I4 Li1 Na3 [No. 65], neutral lithium vacancy (V_{Li}), 32-site supercell by DFT (PBEsol) -> computed maximum gap around the Fermi energy 3.762 eV, computed HOMO-LUMO energy gap ΔEHL 0.000 eV
Mn1 Na2 Se4 Si1 [No. 81] by RS-DDH -> computed maximum gap around the Fermi energy 3.288 eV, computed HOMO-LUMO energy gap ΔEHL 3.288 eV, largest local spin magnetic moment μ_spin 4.477 Bohr magnetons
Al1 Ga6 N8 Y1 [No. 111], neutral antisite aluminum on the gallium sublattice (Al_{Ga}) (site 1 of 3), 32-site supercell by r²SCAN0 -> computed maximum gap around the Fermi energy 4.123 eV, computed HOMO-LUMO energy gap ΔEHL 4.123 eV
HfZr3O8 [I-42m], neutral Zr-on-Hf antisite, 48-atom cell by r2SCAN meta-GGA -> computed maximum gap around the Fermi energy 4.665 eV, computed HOMO-LUMO energy gap ΔEHL 4.665 eV
Bi1 Ca1 O3 [No. 146], sodium-for-calcium substitution (Na_{Ca}) (site 2 of 2), 25% Na doping by r²SCAN+D3(BJ) -> computed maximum gap around the Fermi energy 1.729 eV, computed HOMO-LUMO energy gap ΔEHL 0.147 eV
chalcopyrite silver thioaluminate [No. 122], scandium-for-aluminum substitution (Sc_{Al}), 25% Sc doping by r²SCANh -> computed maximum gap around the Fermi energy 3.131 eV, computed HOMO-LUMO energy gap ΔEHL 3.131 eV [lab value: undoped AgAlS2 (chalcopyrite, I-42d): band gap 3.13 eV]
CaInVF6 [P312], neutral F vacancy, 27-atom cell by HSE06 hybrid DFT (remark: doubtful) -> computed maximum gap around the Fermi energy 2.337 eV
Fr1 Li1 O4 W1 [No. 82], nickel-for-lithium substitution (Ni_{Li}), substituted fraction x = 1/4 by HSE06 hybrid DFT -> computed maximum gap around the Fermi energy 2.407 eV, computed HOMO-LUMO energy gap ΔEHL 2.407 eV, net spin magnetization integrated over the cell 1 Bohr magnetons, largest local spin magnetic moment μ_spin 0.960 Bohr magnetons
Br6 Ca2 Mn1, neutral bromine vacancy (V_{Br}) (next to 3 Ca) in a sheet, 27-site supercell by MS1 -> computed maximum gap around the Fermi energy 2.683 eV, computed HOMO-LUMO energy gap ΔEHL 0.130 eV
MgCu2SiSe4 [Pmn21], Sb substituting for Si, 1 in 4 by HSE06 hybrid DFT -> computed maximum gap around the Fermi energy 0.833 eV, computed HOMO-LUMO energy gap ΔEHL 0.477 eV, net spin magnetization integrated over the cell 1 Bohr magnetons, largest local spin magnetic moment μ_spin 0.140 Bohr magnetons
bismuth orthotantalate [No. 2], sodium-for-tantalum substitution (Na_{Ta}) (site 1 of 2), substituted fraction x = 1/4 by HSE06 hybrid DFT -> computed maximum gap around the Fermi energy 2.720 eV, computed HOMO-LUMO energy gap ΔEHL 2.720 eV [lab value: undoped BiTaO4 (P-1): band gap 2.77 eV (powder, UV-visible diffuse reflectance)]
delafossite CuGaO2 [R-3m], P substituting for Cu, 25% P by HSE06 hybrid DFT -> computed maximum gap around the Fermi energy 1.237 eV, computed HOMO-LUMO energy gap ΔEHL 0.000 eV [lab value: undoped CuGaO2 (R-3m): band gap 2.55 eV (powder, optical absorption)]
indium(II) sulfide [No. 58] by HSE06 hybrid DFT -> computed maximum gap around the Fermi energy 2.215 eV, computed HOMO-LUMO energy gap ΔEHL 2.215 eV [lab value: band gap 1.9 eV (single crystal, 300 K, optical measurements)]
Al6 As4 Ga1 P3 [No. 44] by HSE06 hybrid DFT -> computed maximum gap around the Fermi energy 2.133 eV, computed HOMO-LUMO energy gap ΔEHL 2.133 eV
Ge6 Si5 Sn1 [No. 3] by evGW0@r²SCAN -> computed maximum gap around the Fermi energy 0.720 eV, computed HOMO-LUMO energy gap ΔEHL 0.720 eV
Ca5MnP4 [Cm], neutral Mn-on-Ca antisite (site 3 of 5), 30-atom cell by B1WC (remark: not the ground state) -> computed maximum gap around the Fermi energy 1.392 eV, computed HOMO-LUMO energy gap ΔEHL 1.392 eV, net spin magnetization integrated over the cell 20 Bohr magnetons, largest local spin magnetic moment μ_spin 4.443 Bohr magnetons
Sc2In2AlN5 [R-3m], neutral In vacancy, 40-atom cell by r2SCAN meta-GGA (remark: doubtful: the moment doesn't fit the electron count, so bands are partly filled on this k-mesh) -> computed maximum gap around the Fermi energy 1.414 eV, computed HOMO-LUMO energy gap ΔEHL 0.000 eV
Mn3 O7 Zn1 [No. 148], neutral manganese interstitial (Mnᵢ), 44-site supercell by mBEEF (remark: not the ground state) -> computed maximum gap around the Fermi energy 1.139 eV, computed HOMO-LUMO energy gap ΔEHL 0.000 eV
RaFAt [P4/nmm] by HSE06 hybrid DFT -> computed maximum gap around the Fermi energy 4.017 eV, computed HOMO-LUMO energy gap ΔEHL 4.017 eV
Bi4 Se7 Si1 [No. 164] by mTASK -> computed maximum gap around the Fermi energy 0.976 eV, computed HOMO-LUMO energy gap ΔEHL 0.976 eV
Ag1 C1 N1 O1 [No. 148], gallium-for-silver substitution (Ga_{Ag}), substituted fraction x = 1/6 by r²SCAN50 -> computed maximum gap around the Fermi energy 6.618 eV, computed HOMO-LUMO energy gap ΔEHL 6.618 eV
InGa3As4 [I-42m] by Hartree-Fock -> computed maximum gap around the Fermi energy 6.454 eV, computed HOMO-LUMO energy gap ΔEHL 6.454 eV [lab value: In0.25Ga0.75As (alloy, F-43m): band gap 1.18 eV (film, strained on GaAs, optical measurement)]
Ba1 O8 S2 Zn1 [No. 147], neutral sulfur interstitial (Sᵢ), 36-site supercell by OFR2 -> computed maximum gap around the Fermi energy 3.482 eV, computed HOMO-LUMO energy gap ΔEHL 3.482 eV
CdCoC2O6 [R-3], neutral C-on-Cd antisite, 40-atom cell by HSE06 hybrid DFT -> computed maximum gap around the Fermi energy 3.889 eV, computed HOMO-LUMO energy gap ΔEHL 3.889 eV, net spin magnetization integrated over the cell 12 Bohr magnetons, largest local spin magnetic moment μ_spin 2.713 Bohr magnetons